Simulation summary

DFT-r2SCAN gives Li3H2F [P-3m1, trigonal] a volume of 8.0 Å³/atom. vdW-DF-cx gives TlF [P4/nmm, tetragonal] a volume of 20.9 Å³/atom. Experiment gives it a volume of 21.91 Å³/atom (diffraction). r²SCAN+rVV10 gives YHgBi [P4/nmm, tetragonal] a volume of 28.2 Å³/atom. DFT-r2SCAN predicts that MgPd2Sn [Fm-3m] has a volume of 16.7 Å³/atom. DFT-r2SCAN predicts that Na2B2O3(OH)2 [C2, monoclinic] has a volume of 9.9 Å³/atom. r²SCAN+D4 gives SbSCl [C2/m, monoclinic] a volume of 25.8 Å³/atom. DFT-r2SCAN predicts that CeThN2Te [P4/nmm, tetragonal] has a volume of 21.3 Å³/atom. r²SCAN+rVV10 gives Sr3Mg5Hg6Te2 [R-3m, rhombohedral] a volume of 26.3 Å³/atom.